DFT results

| Crystal | Symmetry | System | Method | Volume per atom [Å³ per atom] | measured |
|---|---|---|---|---|---|
| Mg2TlCd | F-43m | - | PBEsol+D3(BJ)-ATM | 21.9 | - |
| orthorhombic tridymite (SiO2) | No. 20 | - | PET-OMAD-S (machine-learned potential) | 15.3 | volume = 15.08 Å³/atom (diffraction) |
| ScV2N2I | P-6m2 | - | AM05 | 13.7 | - |
| strontium titanium tin sulfide (SrTi2SnS6) | No. 123 | - | GGA-PBEsol | 20.7 | - |
| rhenium molybdenum oxide (Re2MoO9) | No. 139 | ordering with I4/mmm symmetry, 67% of pairs unlike | PET-OMat-S (machine-learned potential) | 13.7 | - |
| ordered Ge2.5Si0.5N4 | No. 6 | under biaxial strain of -3.6% in the (001) plane | PET-OMat-S (machine-learned potential) | 11.8 | - |
| magnesium tin oxide (Mg2SnO4) | No. 55 | - | GGA-PBE | 11.5 | - |
| monoclinic HfO2 | No. 14 | - | DFT-LDA | 11.1 | volume = 11.53 Å³/atom (diffraction) |
| yttrium oxide (Y2O3) | No. 167 | - | MACE-MPA-0 (machine-learned potential) | 14.9 | Y2O3 (Ia-3): volume = 14.89 Å³/atom (diffraction) |
| PbSi3C4 | No. 8 | - | GFN1-xTB (tight binding) | 12.5 | - |
| CuLiB2C2 | No. 44 | - | GGA-PBEsol | 8.1 | - |
| Pb2AlSbO6 | P4/mmm | - | GGA-PBE | 12.9 | - |